Computed values

Rh<sub>2</sub>Sb (Pnma) | GGA-PBEsol | V/N: 16 A^3/atom; vs experiment: volume 15.89 Å³/atom (diffraction)
HgAg<sub>2</sub>SiS<sub>4</sub> (Pmn2<sub>1</sub>) | GGA-PBEsol | electron band mass: 0.15 m₀